formula, space group, system, theory, result, observed
AuNbTa2, P42/mmc, (100) face, r2SCAN, E_surf 2.48 J/m², -
MnFeBO6C, P2/c, -, r2SCAN, magnetic moment 0.00 μ_B/atom, -
alpha-AlLiO2, R-3m, -, r2SCAN0, computed direct band gap 10.19 eV; ρ 3.50 g cm⁻³; formation energy with respect to competing phases -89 meV per atom, density 3.41 g/cm³ (α)
orthorhombic PbCl2, -, -, G0W0 with the Bethe-Salpeter equation (from r2SCAN), lowest direct exciton energy (G0W0+BSE) 5.30 eV; computed exciton binding energy included in the optical gap 0.41 eV, -
Ir3Na5O12, R-3, -, r2SCAN, formation energy from the elements -1.09 eV per atom, -
PbBaBr4, P2/c, -, r2SCAN+rVV10, magnetic moment 0.00 μ_B/atom, -
MnRb3H5, I4/mcm, -, r2SCAN+rVV10, volume 20.3 Å^3/atom, -
TaK3Se4, I-43m, -, r2SCAN, ρ 3.92 g cm⁻³; E_coh per atom 3.90 eV per atom, -
FeZrSc2, Cmcm, -, LDA, volume 18.6 Å^3/atom, -
tetragonal Pb2CsBr5, -, -, r2SCAN with spin-orbit coupling, energy gap from the r2SCAN meta-GGA with spin-orbit interaction 2.82 eV, "optical gap 3.26 eV (tetragonal, powder, UV-visible absorption spectroscopy)"
Y3Pt2HgIn3, P-62m, -, r2SCAN, formation energy from the elements -0.93 eV per atom, -
Mn3BiF12, R-3, -, PBE, maximum local magnetic moment 3.19 μ_B; magnetic polarization J 0.53 T; magnetic energy difference ΔE = E_other − EFM (lowest-energy other order) 14.6 meV per magnetic atom, -